Calculated properties

compound & symmetry & system & theory & remark & result & measured \\
\hline
BaF$_{2}$MgS & P4mm & - & r2SCAN & - & calculated smallest direct gap 3.837 eV & - \\
Rh5Cd & P4/mmm & +1.2% uniaxial strain along [110] & HSE06 & - & density of states within about 0.2 eV of the Fermi level 0.856 states/eV per atom; energy relative to the unstrained cell 1.529 meV/atom; uniaxial stress, positive in tension 2.902 GPa & - \\
BeHg2Zn2Te5 & R3m & - & PET-OMat-S (machine-learned potential) & - & lowest optical phonon at the zone centre (negative if imaginary) 18.05 cm⁻¹ & - \\
ZrRuNiGa & F-43m & - & BEEF-vdW & - & lowest optical phonon at the zone centre (negative if imaginary) 156.9 cm⁻¹ & - \\
Cu$_{2}$O$_{2}$ScTe$_{2}$Y & P4mm & - & PBEsol & - & formation energy -1.78 eV/atom & - \\
HgTe & F-43m & under 4 GPa pressure & r²SCANh & - & volume 32.5 Å³/atom & HgTe (F-43m) at ambient pressure: volume = 33.70 Å³/atom (diffraction) \\
AuCrS2 & R-3m & +2% biaxial strain in the (10-10) plane, other dimensions held & r²SCAN50 & - & largest spin moment on one atom 3.063 μB; energy relative to the unstrained cell 13.59 meV/atom; mean in-plane stress, positive in tension 5.387 GPa & - \\
NbO & Pm-3m & +3% (110) biaxial strain, out-of-plane dimension fixed & r2SCAN & - & calculated band gap 0.00 eV & unstrained NbO (Pm-3m): band gap = 0 eV (a metal, no gap) \\
CsTaF3 & Pm-3m & - & PBEsol & doubtful: a missing or small moment may come from starting with too little spin, or none & calculated band gap 0.00 eV & - \\
Ge$_{2}$LuO$_{7}$Sc & C2 & - & PBEsol & - & formation energy -2.62 eV/atom & - \\
NbPt$_{3}$ & P4/mmm & - & PBEsol & - & density 18.22 g/cm³; mean distance to the nearest neighbour 2.774 Å; lattice constant a 2.781 Å; lattice constant c 7.992 Å; mean distance from the Nb site to its 12 nearest neighbours 2.774 Å & - \\
Ir$_{2}$Nb$_{3}$Ta$_{3}$ & Pmm2 & - & optB88-vdW & - & density of states within about 0.2 eV of the Fermi level 0.580 states/eV per atom & - \\